{"formula": "rhombohedral KNbB2O6", "sg": "R-3, No. 148", "xc": "r2SCAN meta-GGA", "net moment [μB per atom]": 0.00}
{"formula": "rhombohedral V2Zr2ScF15", "sg": "R3c, No. 161", "xc": "r²SCAN+U", "remark": "the magnetic order is undecided", "net moment [μB per atom]": 0.00}
{"formula": "tetragonal BaLi4KSb3", "sg": "P4/mmm, No. 123", "xc": "r²SCAN+rVV10", "net moment [μB per atom]": 0.00}
{"formula": "hexagonal AuScSi", "sg": "P-6m2, No. 187", "xc": "r2SCAN meta-GGA", "net moment [μB per atom]": 0.00}
{"formula": "tetragonal MnKSbO4", "sg": "P4/nmm, No. 129", "xc": "r²SCAN+U", "largest atomic moment [μB]": 4.14, "magnetisation [T]": 0.00, "lead of parallel spins over the best other order [meV per magnetic atom]": -104}
{"formula": "tetragonal V5S4", "sg": "I4/m, No. 87", "xc": "r2SCAN meta-GGA", "bulk modulus [GPa]": 136}
{"formula": "tetragonal Ga4Ti2Er", "sg": "I4/mmm, No. 139", "xc": "DFT (PBE)", "bulk modulus [GPa]": 97}
{"formula": "hexagonal NbBe3N3", "sg": "P-6m2, No. 187", "xc": "HSE06 hybrid DFT", "computed least direct gap [eV]": 2.26}
{"formula": "Mn5Au3Ga", "sg": "C2", "xc": "r2SCAN meta-GGA", "net moment [μB per atom]": 0.00}
{"formula": "monoclinic Zr3YN5", "sg": "Cm, No. 8", "xc": "r2SCAN meta-GGA", "volume [Å³ per atom]": 14.8}
{"formula": "orthorhombic BaH2", "sg": "Pnma, No. 62", "xc": "r2SCAN meta-GGA", "volume [Å³ per atom]": 18.5, "measured": "volume 18.54 Å³/atom (diffraction)"}
{"formula": "triclinic CoF3", "sg": "P1, No. 1", "xc": "r²SCAN+U", "volume [Å³ per atom]": 14.7, "measured": "CoF3 (R-3c): volume 12.09 Å³/atom (diffraction)"}
{"formula": "K2LiLuP2", "sg": "Ibam", "xc": "r²SCANh", "computed least direct gap [eV]": 2.31, "density [g/cm³]": 3.32}
{"formula": "rhombohedral TiCaSr3O6", "sg": "R-3c, No. 167", "xc": "r2SCAN meta-GGA", "density [g/cm³]": 4.73, "energy above competing phases [meV/atom]": 26, "cohesive energy [eV/atom]": 5.88}
{"formula": "orthorhombic Mg2SiO4", "sg": "Imma, No. 74", "xc": "DD-r²SCANH", "computed band gap [eV]": 7.96, "measured": "Mg2SiO4 (forsterite, Pnma): band gap 8.7 eV (300 K, normal-incidence specular reflectance)"}
{"formula": "tetragonal V2ZnO6", "sg": "I4122, No. 98", "case": "nonmagnetic calculation", "xc": "r²SCAN+U", "density [g/cm³]": 1.37, "measured": "V2ZnO6 (C2): density 4.38 g/cm³ (single crystal, X-ray density)"}
{"formula": "tetragonal Fe3MgB8O16", "sg": "P-4, No. 81", "xc": "r²SCAN+U", "largest atomic moment [μB]": 3.43, "magnetisation [T]": 0.20, "lead of parallel spins over the best other order [meV per magnetic atom]": -11}
{"formula": "MgSiO2(OH)2", "sg": "Pm", "xc": "r2SCAN meta-GGA", "energy of formation [eV per atom]": -2.19}
{"formula": "Sc2CI2", "sg": "Ibam", "xc": "r²SCAN+rVV10", "energy of formation [eV per atom]": -0.96}
{"formula": "triclinic Hg4O2BrF", "sg": "P-1, No. 2", "xc": "HSE06 hybrid DFT", "computed band gap [eV]": 2.42}
{"formula": "tetragonal Hf2Be3O7", "sg": "P-421m, No. 113", "xc": "r2SCAN meta-GGA", "density [g/cm³]": 7.58, "energy above competing phases [meV/atom]": 128, "cohesive energy [eV/atom]": 6.93}
{"formula": "orthorhombic MnK2O2", "sg": "Ibam, No. 72", "xc": "DFT (PBE)", "energy of formation [eV per atom]": -1.28}
{"formula": "orthorhombic FeScSi", "sg": "Pnma, No. 62", "case": "nonmagnetic calculation", "xc": "r2SCAN meta-GGA", "shear modulus [GPa]": 65, "Young's modulus [GPa]": 171}
{"formula": "cubic NiCl2", "sg": "Fd-3m, No. 227", "xc": "r²SCAN+U", "largest atomic moment [μB]": 1.67, "magnetisation [T]": 0.38, "lead of parallel spins over the best other order [meV per magnetic atom]": 3, "measured": "NiCl2 (R-3m): ordered moment 2.11 μB (for Ni)"}
{"formula": "trigonal InLuSrBr6", "sg": "P-31c, No. 163", "xc": "DFT (PBE)", "volume [Å³ per atom]": 39.5}
{"formula": "rhombohedral MnSiF6", "sg": "R-3, No. 148", "xc": "PBE+U", "volume [Å³ per atom]": 13.2}
{"formula": "trigonal SnInCa3I5", "sg": "P3m1, No. 156", "xc": "optB86b-vdW", "energy of formation [eV per atom]": -1.25}
{"formula": "monoclinic PbBa5P2", "sg": "C2/c, No. 15", "case": "nonmagnetic calculation", "xc": "r²SCAN+rVV10", "computed least direct gap [eV]": 0.50}
{"formula": "tetragonal SnBaTl2Se4", "sg": "I-42m, No. 121", "xc": "r²SCAN+rVV10", "net moment [μB per atom]": 0.00}
{"formula": "tetragonal AcLiSiO4", "sg": "I-4, No. 82", "xc": "HSE06 hybrid DFT", "energy of formation [eV per atom]": -3.08}
{"formula": "cubic Hg3Te2Br2", "sg": "I213, No. 199", "xc": "HSE06 hybrid DFT", "computed least direct gap [eV]": 2.66, "measured": "band gap 2.5 eV"}
{"formula": "Tl2CuNiF6", "sg": "P4/mbm", "xc": "r²SCAN+rVV10", "net moment [μB per atom]": 0.00}